Calculated properties

crystal, symmetry, case, functional, remark, calculated bandgap [eV], experiment
Ru2PbSrO6, "Imm2, No. 44", -, PBEsol, -, 0.00, -
Ge2SbInS5, P3m1, -, r2SCAN+rVV10, doubtful: the gap is so narrow that the bands may be crossed or inverted, 0.05, -
PbHfO3, Pm-3m, on the lattice of PbTiO3, PW91, -, 2.47, "unstrained PbHfO3 (perovskite, Pbam): band gap 3.4 eV (optical measurement)"
AlInPAs, "R3m, No. 160", -, HSE06, -, 1.56, -
SnGeF8, -, two-dimensional structure, HSEsol, -, 6.23, -
Mo2SSeTe2, "P3m1, No. 156", -, PBE+D3(BJ), -, 0.38, -
Mo4SSeTe6, "Pm, No. 6", -, LDA, -, 0.59, -
InKF4, "I4/mcm, No. 140", -, HSE06@PBE, -, 5.58, -
V2CdZnO7, "C2/m, No. 12", C2 atomic arrangement with 67% mixed pairs, HSE06, -, 3.64, -
TiGeO4, "Cmmm, No. 65", lattice fixed to that of SiGeO4, PW91, -, 1.56, -
HfGeO4, "Cmmm, No. 65", -, HSE06@PBE, -, 3.22, -
Au2RbBr3, "Cmcm, No. 63", -, HSE06@PBE, -, 2.31, -
B2 MoW, -, -, PBE, -, 0.00, -
ScGe2SbTe5, "P3m1, No. 156", "(0001) biaxial strain, ε = +0.5%", LDA, -, 0.39, -
Zr2SrBaO6, "P4/mmm, No. 123", external pressure of 4 GPa, WC, -, 3.20, -
B3 BeS, -, under uniaxial strain of -3% in the [001] direction, PBEsol+D3(BJ)-ATM, -, 2.48, unstrained BeS (F-43m): band gap 5.5 eV
BaSrF4, P4/mmm, -, HSE06@PBE, -, 8.46, -
ilmenite-type TaLiO3, -, -, HSE06@PBE, -, 6.26, "TaLiO3 (R3c): band gap 4.53 eV (powder, diffuse reflectance)"
HfNF, "F-43m, No. 216", under uniaxial strain of -2.4% in the [111] direction, HSE06, -, 5.41, -
MoWSSe3, "Cm, No. 8", applied [010]–[100] shear of +1.8%, GW (G0W0@PBEsol), "doubtful: the k-points may have missed a band edge, or a crossing of bands", 1.17, -
Al2BiLuO6, "P4/mmm, No. 123", -, PBE, -, 2.47, -
Ga3InSe2S2, "P3m1, No. 156", -, HSE06@PBE, -, 1.70, -
CuZn4MgO6, "P3m1, No. 156", -, r2SCAN, -, 0.00, -
Sn3Zr2Se10, "C2/m, No. 12", -, PBE+D3(BJ), -, 0.00, -